Calculated properties

C2ClNO (space group P-1, no. 2), external pressure of 6 GPa by HSE06+D3(BJ) -> calculated lowest direct band-gap energy E_dir 4.266 eV
calcium indium oxide CaIn2O4 (space group Fd-3m, no. 227), under biaxial strain of -2.4% in the (001) plane by WC -> calculated lowest direct band-gap energy E_dir 2.055 eV [experiment: unstrained CaIn2O4 (Pnma): band gap = 3.2 eV (powder, approximate, RuO2-loaded photocatalyst)]
CdHg2STe2 (space group P3m1, no. 156) by r2SCAN0 -> calculated lowest direct band-gap energy E_dir 0.984 eV
cesium gold sulfide CsAuS (space group Cmcm, no. 63) by DFT-HSE06 -> calculated lowest direct band-gap energy E_dir 2.871 eV
Pb7S5Se2 (space group R3m, no. 160) by HISS -> calculated lowest direct band-gap energy E_dir 2.275 eV
SrPtAs2O8 (space group C2/m, no. 12) by QSGW -> calculated lowest direct band-gap energy E_dir 5.014 eV
ZnN2F2 (space group C2/m, no. 12), external pressure of 2 GPa by HSE06+D3(BJ) -> calculated lowest direct band-gap energy E_dir 7.525 eV
Cd2Hg3Se5 (space group R3m) by DFT-HSE06 -> calculated lowest direct band-gap energy E_dir 0.354 eV
scheelite-type YVO4 (space group I41/a), -2% uniaxial strain along [001] by TASK -> calculated lowest direct band-gap energy E_dir 3.519 eV [experiment: unstrained YVO4 (I41/amd): optical gap = 4.0 eV (approximate absorption edge)]
InAl3Sb4 (space group P-43m) by evGW0@r2SCAN -> calculated lowest direct band-gap energy E_dir 1.545 eV
zinc-blende AlAs (space group F-43m, no. 216), uniaxial [110] strain of -1.5% by DFT-HSE06 -> calculated lowest direct band-gap energy E_dir 2.847 eV [experiment: unstrained AlAs (F-43m): smallest direct gap = 3.0 eV (approximate)]
CdBeSSe (space group Cm, no. 8) by DFT-PBEsol -> calculated lowest direct band-gap energy E_dir 1.455 eV
Ag2ZnGeS2Se2 (space group Fmm2) by DFT-HSE06 -> calculated lowest direct band-gap energy E_dir 1.110 eV
Cd3ZnS3Te (space group Pm), +0.5% biaxial strain in the (010) plane by DFT (LDA) -> calculated lowest direct band-gap energy E_dir 0.577 eV
beryllium lead zinc telluride Be2PbZnTe4 (space group P3m1, no. 156), in the Be2HgZnTe4 lattice by DFT-HSE06 -> calculated lowest direct band-gap energy E_dir 1.612 eV
PdSe2 (space group P21/c), -2% biaxial strain in the (001) plane by PBE0 -> calculated lowest direct band-gap energy E_dir 1.733 eV
ordered ZnSnAs1.5Sb0.5 (space group C2, no. 5) by HISS -> calculated lowest direct band-gap energy E_dir 0.869 eV, direction-averaged hole mass m_h (harmonic mean) 0.113 mₑ
ordered Mg1.5Zn0.5GeO4 (space group R-3m, no. 166) by DD-RSH-CAM+SOC -> calculated lowest direct band-gap energy E_dir 6.536 eV
CuC2NH2Br (space group P-1, no. 2), under biaxial strain of +2.4% in the (010) plane, other dimensions fixed by DSH+SOC -> calculated lowest direct band-gap energy E_dir 3.965 eV
ordered In0.5Al0.5P (space group P3m1, no. 156), under biaxial strain of -1.5% in the (0001) plane by rSCAN -> calculated lowest direct band-gap energy E_dir 2.015 eV [experiment: In0.5Al0.5P (alloy, F-43m): smallest direct gap = 2.69 eV (film, 5 K)]
Li2CdGeS2Se2 (space group C2, no. 5) by DD-PBE0 -> calculated lowest direct band-gap energy E_dir 3.133 eV
yttrium scandium aluminum nitride Y3Sc2AlN6 (space group P3m1, no. 156) by revPBE0 -> calculated lowest direct band-gap energy E_dir 2.498 eV
BaSO3 (space group P2_1/m, no. 11), in the BaSeO3 lattice by rev-vdW-DF2 -> calculated lowest direct band-gap energy E_dir 4.415 eV
ZnCdBr4 (space group P2221) by OFR2 -> calculated lowest direct band-gap energy E_dir 3.056 eV
silver tin lead bromide Ag2SnPbBr6 (space group Cm, no. 8), under biaxial strain of +1% in the (001) plane by DFT-PBEsol -> calculated lowest direct band-gap energy E_dir 2.283 eV
AgZn2AlO4 (space group I-42m) by DFT-HSE06 -> calculated lowest direct band-gap energy E_dir 2.386 eV, direction-averaged hole mass m_h (harmonic mean) 2.046 mₑ
kesterite Cu2ZnSnSe4 (space group I-4, no. 82), under biaxial strain of +0.5% in the (100) plane by DFT-r2SCAN (remark: doubtful: the gap is so narrow that the bands may be crossed or inverted) -> calculated lowest direct band-gap energy E_dir 0.073 eV [experiment: unstrained Cu2ZnSnSe4 (I-4): band gap = 1.0 eV]
Ag2InBS4 (space group I-4, no. 82), in the Ag2GaBS4 lattice by GW (G0W0 from r2SCAN) -> calculated lowest direct band-gap energy E_dir 2.586 eV
Be2Ge2P3Sb (space group C2) by DFT-HSE06 -> calculated lowest direct band-gap energy E_dir 1.411 eV, direction-averaged hole mass m_h (harmonic mean) 0.216 mₑ, Voigt–Reuss–Hill shear modulus 62.36 GPa, isotropic Young's modulus in the Voigt–Reuss–Hill (VRH) scheme 149.3 GPa, Poisson's ratio (Hill) 0.197, polycrystalline P-wave velocity 6.344 km/s
Mg2SnSiN4 (space group I-42m), at 20 GPa by PBE0 -> calculated lowest direct band-gap energy E_dir 4.638 eV
barium magnesium phosphide Ba2MgP2 (space group Cmc2_1, no. 36) by DFT (LDA) -> calculated lowest direct band-gap energy E_dir 1.076 eV
Rb2AlH5 (space group P4/mmm), on the lattice of Cs2AlH5 by HSE12 -> calculated lowest direct band-gap energy E_dir 3.746 eV